r2SCAN0 run on β-Ga₂O₃ in C2/m finished: net magnetic moment μ = 0.0 Bohr magnetons per atom
r²SCAN run on Mg1 Pd3 Y2 in P3̄m1 finished: net magnetic moment μ = 0.0 Bohr magnetons per atom
r²SCAN run on Pb1 Sc2 Te4 in P2/m finished: net magnetic moment μ = 0.0 Bohr magnetons per atom
r²SCAN run on Au8 Ca1 Pd4 in I4/mmm finished: net magnetic moment μ = 0.0 Bohr magnetons per atom
r²SCAN run on BaMg2Sb2O8 in R-3 finished: net magnetic moment μ = 0.0 Bohr magnetons per atom
r2SCAN+rVV10 run on Ge1 In1 S1 in R3̄m finished: net magnetic moment μ = 0.0 Bohr magnetons per atom
r²SCAN run on SrIn4 in C2/m finished: net magnetic moment μ = 0.0 Bohr magnetons per atom
r2SCAN+rVV10 run on Ca2 N2 Zr1 in P3̄m1 finished: net magnetic moment μ = 0.0 Bohr magnetons per atom
r2SCAN+rVV10 run on In1 Sc1 Te3 in R3c finished: net magnetic moment μ = 0.0 Bohr magnetons per atom
r2SCAN+rVV10 run on Li3 Pd4 Sb1 in I4/mmm finished: net magnetic moment μ = 0.0 Bohr magnetons per atom
r2SCAN+rVV10 run on alpha-SnO in P4/nmm finished: net magnetic moment μ = 0.0 Bohr magnetons per atom
HSE06 run on Cu1 Li5 O8 P2 in Pm finished: net magnetic moment μ = 0.0 Bohr magnetons per atom
r2SCANh run on hexagonal Dy(OH)₃ in P6₃/m (remark: 4f moments left out) finished: net magnetic moment μ = 0.0 Bohr magnetons per atom; vs lab value: net moment 1.37 μB/atom (along c, by magnetisation measurements, on a single crystal)
HSEsol run on In1 P1 S4 in I4̄ finished: net magnetic moment μ = 0.0 Bohr magnetons per atom
r²SCAN run on C1 Sc3 Si1 in P4/mbm finished: net magnetic moment μ = 0.0 Bohr magnetons per atom
r2SCANh run on wurtzite AlN in P63mc finished: net magnetic moment μ = 0.0 Bohr magnetons per atom